compound; space group; case; method; remark; result; experimental value
TiWTe3S; -; sheet; r²SCAN; doubtful: it includes the strain energy of another functional's geometry; energy of mixing from W2Te3S and Ti2Te3S as such sheets 16.02 meV/atom; -
Sb2SeTe2; R3m, rhombohedral; -; PBEsol+D3(BJ); -; formation energy -0.16 eV/atom; -
ZnSnSe2; R3m, rhombohedral; 2D sheet, 3 monolayers; PBE+D3(BJ); doubtful; work function 6.12 eV; -
Si3C(11-20) surface; P3m1, trigonal; slab thickness = 8.4 Å; r²SCAN; -; electron affinity 4.52 eV; -
CoCuSr4N4; C2/m, monoclinic; -; r²SCAN; -; "lattice constant a 13.11 Å; lattice constant b 3.833 Å; lattice constant c 7.605 Å; density 4.814 g/cm³; mean distance to the nearest neighbour 2.086 Å; β of the conventional cell 107.3 °"; -
Mo; Im-3m; (111) surface, 6.4 Å film; revPBE; doubtful: it includes the strain energy of another functional's geometry; surface energy 3.14 J/m2; Mo (bcc, Im-3m): mean surface energy 2.2 J/m²
CuAgO2(010) surface; C2/m, monoclinic; slab thickness = 7.1 Å; PBE; -; calculated band gap 0.00 eV; -
In6AsP2Sb3; P31m; (10-10) surface, 13.4 Å film; r2SCAN+D4; doubtful: it includes the strain energy of another functional's geometry; surface energy 0.47 J/m2; -
rock-salt PbSe; Fm-3m, cubic; -; r²SCAN; -; calculated band gap 0.66 eV; band gap 0.26 eV (295 K, optical absorption edge)
NbTa3C4; Pm-3m, cubic; substitutional W on the Nb site, 1 of 4 replaced; PBE; -; "lattice constant a 4.469 Å; mean distance from the doped site to its 6 nearest neighbours 2.216 Å; change in volume per atom -0.485 %"; -
ZnO; P42/mnm; N substituting for O, under +3% of biaxial strain in the (001) plane, 1 in 16; r2SCAN+rVV10; -; largest spin moment on one atom 0.367 μB; -
tetragonal HfO2(100) surface; -; slab thickness = 3.6 Å; PBEsol; -; ionization energy 6.24 eV; -
AuCuAl2; P21/m; (100) surface, 6.2 Å film; LDA; -; work function 4.60 eV; -
In2CTe; R3m, rhombohedral; neutral antisite In on the Te sublattice, (0001) biaxial strain ε = -1% (indexed on the ordered crystal's axes), 28 atoms per cell; PBE; -; "mean outward shift of the defect site's first shell of neighbours -0.136 Å; largest shift of a host atom 0.282 Å"; -
W3Nb(010) surface; Cmmm, orthorhombic; slab thickness = 6.8 Å; r²SCAN; -; density of states within about 0.2 eV of the Fermi level 0.947 states/eV per atom; -
Sn3TiS4Te3Se; Cm, monoclinic; -; PBEsol; doubtful; volume 26.5 Å³/atom; -